Simulation summary

1. rhombohedral Pt1 S7 Sn3 Te1 [R3m], substitutional Cr impurity at the Pt site (Cr_Pt), 1 in 4: r2SCAN+rVV10 (remark: doubtful: the moment doesn't fit the electron count, so bands are partly filled on this k-mesh) total magnetization of the cell 2.256 μ_B, maximum local spin moment 2.852 μ_B
2. Ba1 Ir2 Sn2, (010) thin film, about 12 Å thick (on the ordered crystal's own axes), with Ge for the outermost Sn: DFT-r2SCAN WF 3.71 eV
3. tetragonal C4 Nb1 Ta2 Ti1 [P4mm], (110) face, 11.0 Å film: r2SCAN+SOC electronic density of states near the Fermi level (within about 0.2 eV) 0.355 states/eV per atom
4. rhombohedral La4 O12 Ti3 [R-3], substitutional Cd impurity at the La site (Cd_La) (6-fold site), 1 in 8: DFT-HSE06 calculated width of the largest electronic gap close to EF 4.381 eV, calculated ε(lowest unoccupied) − ε(highest occupied) 0.000 eV, total magnetization of the cell 1 μ_B, maximum local spin moment 0.089 μ_B [observed: undoped La4 O12 Ti3 (R-3): band gap 3.95 eV (powder, diffuse reflectance onset)]
5. beta-vanadium pentoxide, substitutional Ag impurity at the vanadium site (Ag_V) (4-fold site), 1 in 8: r2SCAN+D3(BJ) substitutional energy 10.83 eV
6. Li [Immm]: DFT-r2SCAN electronic density of states near the Fermi level (within about 0.4 eV) 0.430 states/eV per atom
7. rhombohedral Cs3 Sb1 Te3 [R3m], substitutional Pb impurity at the Sb site (Pb_Sb), 1 in 4: DFT-HSE06 substitutional energy 0.55 eV
8. monoclinic N3 Sc1 W1 [P21/m], (010) face, 3.5 Å film: DFT-r2SCAN calculated min. direct gap 1.648 eV
9. tetragonal Li16 Na15 Pb1 S16 [I4mm]: DFT-PBEsol maximum local spin moment 0.278 μ_B
10. orthorhombic Hf2 Se1 Ta2 Te1 [Imma]: HSE06+D3(BJ) V/N 20.1 A^3/atom
11. rhombohedral Hf3 N8 Ti1 Zr3 [R-3m]: DFT-PBEsol electronic density of states near the Fermi level (within about 0.4 eV) 0.240 states/eV per atom
12. tetragonal Nb2 Se1 [P4/nmm], freestanding sheet, 1 layer: DFT-r2SCAN WF 3.99 eV